| Compound | Space group | Case | Theory | Remark | Volume [Å³ per atom] | lab value |
|---|---|---|---|---|---|---|
| monoclinic argentic oxide | C2/m, monoclinic | - | rev-vdW-DF2 | - | 13.3 | AgO (C2/c): volume 13.33 Å³/atom (diffraction) |
| tetragonal MgAl₂Se₄ | P4̄2m, tetragonal | - | PBEsol | - | 24.8 | - |
| MgYAu2Zn2 | P-3m1 | - | PBEsol | - | 18.5 | - |
| Ti6NbMoCu4 | Pmmm | 2 + 2 superlattice | PET-OMat-S (machine-learned potential) | - | 15.3 | - |
| tetragonal CoNi₃Ge₂ | P4mm, tetragonal | - | PBEsol | - | 11.8 | - |
| CuAgIn2Te4 | Pm | 1 + 1 superlattice | PBEsol | - | 31.4 | - |
| cubic Mn₂FeGe | F4̄3m, cubic | - | r²SCAN | doubtful: the run may have ended in a false, metastable or unconverged electronic or spin state | 12.6 | - |
| rhombohedral InBiTeSe | R3m, rhombohedral | superlattice, 1/1 stacking | PBEsol | - | 29.6 | - |
| tetragonal ErIrGe₃ | I4mm, tetragonal | - | BEEF-vdW | - | 19.9 | - |
| tetragonal Ti₂Co₄CuRh | P4/mmm, tetragonal | superlattice, 1/1 stacking | MACE-MPA-0 (machine-learned potential) | - | 12.2 | - |
| orthorhombic Ni₄SnBiSb₂ | Pmm2, orthorhombic | superlattice, 1/1 stacking | PBEsol | - | 16.7 | - |
| ZrTiTaVN2 | Pma2 | 2 + 2 superlattice | PBEsol | - | 12.5 | - |
| tetragonal Ta₂WTi | P4/mmm, tetragonal | - | MS-B86bl | - | 17.1 | - |
| ScTe | P63/mmc | - | HSE06 | - | 25.0 | volume 24.71 Å³/atom (293 K, diffraction) |
| hexagonal HfRuSi | P6̄m2, hexagonal | - | HSE06 | - | 15.9 | - |
| SrIr2B2 | Fddd | - | SevenNet-l3i5 (machine-learned potential) | - | 15.6 | volume 15.19 Å³/atom (diffraction) |